Computed values

Formula; Symmetry; Case; Method; Remark; Result; experimental value
chalcopyrite silver indium disulfide; -; (110) slab, thickness t = 8.4 Å; DFT-PBE; -; γ_surf 0.34 J m⁻²; -
GeSi₂; Cm; neutral germanium-site vacancy (site 4 of 4), 36-atom simulation cell; DFT-PBE; -; "average outward movement of the atoms coordinating the defect site -0.247 Å; maximum host-atom displacement Δr_max 0.456 Å"; -
Li₂TaNbO₆; R-3; (11-20) slab, thickness t = 7.7 Å; HSE06@PBE; -; calculated Eg^dir 4.716 eV; -
Hf₃ZrSe₈; P2/m; substitutional sulfur on the selenium site (site 2 of 4), 1/16 substitution; r²SCAN+rVV10; -; "calculated max. energy gap near EF 0.747 eV; calculated E_gap (HOMO-LUMO) 0.747 eV"; -
SrBiTe₂F; -; neutral antisite bismuth on the strontium sublattice in a sheet, 20-atom simulation cell; DFT-PBEsol; doubtful: the k-mesh, or the interpolation on it, may be too coarse; "out-of-plane distance between the outermost atoms 12.83 Å; average outward movement of the atoms coordinating the defect site 0.162 Å; maximum host-atom displacement Δr_max 0.333 Å"; -
fcc cobalt metal; -; -; DFT-PBEsol; -; unit-cell parameter a 3.464 Å; a = 3.548 Å (α, fcc, phase not stable at room temperature, measurement temperature unclear)
trilithium antimonide; P6₃/mmc; (11-20) slab, thickness t = 6.8 Å; DFT-PBE; -; calculated Eg^dir 0.863 eV; Li3Sb (Fm-3m): smallest direct gap 3.1 eV (film, optical)
Al₅InPAs₅; Pm; -; PET-MAD-S 1.6 (machine-learned potential); -; E_f -0.58 eV per atom; -
In₇Sb₇S₇P₂Te₁₂; P1; intermediate pair; r²SCAN+D4+SOC; doubtful: it includes the strain energy of another functional's geometry; pairwise interaction energy ΔE_int (positive = repulsive) 0.615 eV; -
rock-salt SnTe; Fm-3m; (110) surface, 11.3 Å film; MS2; -; γ_surf 0.40 J m⁻²; -
tungsten tetraboride; Immm; neutral hydrogen interstitial defect, 40-atom simulation cell; DFT-r2SCAN; -; density of electronic states g(E) within roughly 0.4 eV on either side of the Fermi level 0.100 states/eV per atom; -
low quartz (silicon(IV) oxide); -; (0001) slab, thickness t = 9.2 Å; DFT-PBEsol; doubtful: it includes the strain energy of another functional's geometry; γ_surf 2.29 J m⁻²; SiO2 (quartz, P3121): mean surface energy 0.78 J/m² (powder)
ZnSiN2; P3m1; Sb substituting for Si, under +1.2% of biaxial strain in the (0001) plane (on the ordered crystal's own axes), 1 in 9; SevenNet-l3i5 (machine-learned potential); -; energy of substitution 3.06 eV; -
Janus SnSSe; P3m1; sheet, 1 layer; r²SCAN+rVV10; doubtful; electron affinity 5.37 eV; -
C11b niobium disilicide; I4/mmm; (100) slab, thickness t = 6.6 Å; DFT-PBEsol; -; calculated VBM–CBM gap 0.00 eV; bulk NbSi2 (phase not stated): band gap 0 eV (metallic, no gap)
Pt₄BiSb₇; R3; -; DFT-r2SCAN; -; "density of electronic states g(E) within roughly 0.4 eV on either side of the Fermi level 0.166 states/eV per atom; alloy formation enthalpy from the Pa-3 parent compounds PtBi₂ and PtSb₂ 6.788 meV per atom"; -
monoclinic lithium zirconium oxide; C2/c; (010) slab, thickness t = 9.1 Å; HSE06@PBE; -; calculated Eg^dir 5.050 eV; bulk Li2ZrO3 (C2/c): smallest direct gap 5.5 eV (powder, UV-vis diffuse reflectance)
trinickel silicide; Pm-3m; -; PET-OMat-S (machine-learned potential); -; E_f -0.45 eV per atom; formation enthalpy -149.1 kJ/mol (298 K)
NaBaP; P-62m; (10-10) slab, thickness t = 13.6 Å; r²SCAN+D3(BJ)-ATM; -; calculated Eg^dir 0.895 eV; -
ScGa3O6; R3; -; DFT-PBEsol; -; atomic volume 10.2 Å3/atom; -
HfZrS₂Te₂; P3m1; -; r²SCAN+D3(BJ); -; density of electronic states g(E) within roughly 0.4 eV on either side of the Fermi level 0.126 states/eV per atom; -
2H-WSSe; P63mc; neutral W interstitial, 24-atom cell, from the pure elements; DFT-r2SCAN; doubtful: it includes the strain energy of another functional's geometry; E_f 4.49 eV; -
Cs₂PdC₂; P-3m1; (11-20) slab, thickness t = 11.5 Å; PET-MAD-S 1.6 (machine-learned potential); -; γ_surf 0.26 J m⁻²; -
germanium(IV) oxide; I4₁/amd; -; revPBE+D3(BJ); -; atomic volume 10.8 Å3/atom; GeO2 (P42/mnm): volume 9.23 Å³/atom (diffraction)
CdPb3O4; P4mm; sheet, 2 layers; rev-vdW-DF2; -; calculated VBM–CBM gap 1.32 eV; -
Li₂PdIn; F-43m; (110) slab, thickness t = 4.5 Å; DFT-PBEsol; -; density of electronic states g(E) within roughly 0.2 eV on either side of the Fermi level 0.358 states/eV per atom; -
SnSi₂Ge₃; P3m1; (11-20) slab, film thickness: 8.1 Å, termination: H; DFT (LDA); doubtful: it includes the strain energy of another functional's geometry; E_surf with the bulk solid and H₂ molecules as reference states 0.070 J m⁻²; -
rutile iridium(IV) oxide; -; (001) slab, thickness t = 8.0 Å; DFT (LDA); -; density of electronic states g(E) within roughly 0.2 eV on either side of the Fermi level 0.838 states/eV per atom; -
cubic cesium cadmium trichloride; -; -; HSE06@PBE; -; calculated VBM–CBM gap 3.05 eV; CsCdCl3 (P63/mmc): optical gap 4.75 eV (optical absorption)
WAl₅; P6₃22; (10-10) slab, thickness t = 12.8 Å; DFT-r2SCAN; -; density of electronic states g(E) within roughly 0.2 eV on either side of the Fermi level 0.310 states/eV per atom; -
nickel; -; -; DFT-PBEsol; -; magnetic moment 0.63 μB/atom; saturation moment per atom 0.606 μB (at absolute zero)
Zn₅S₄Se; R3m; substitutional chlorine on the sulfur site (site 2 of 4), with 25% chlorine; DFT-PBE; doubtful; "net μ_spin per cell 0.154 μ_B; maximum local spin moment 0.110 μ_B"; -